Calculated properties

Compound; Symmetry; Method; Average volume per atom [Å3/atom]; expt.
ReHf; Pm-3m; r2SCAN; 17; -
TaSnS2; P-6m2; r2SCAN; 21; TaSnS2 (P63/mmc): volume = 20.49 Å³/atom (diffraction)
GaBrCl; C2/m; r2SCAN+D4; 30; -
AsSeI; P21/c; r2SCAN+D4; 31; volume = 30.09 Å³/atom (diffraction)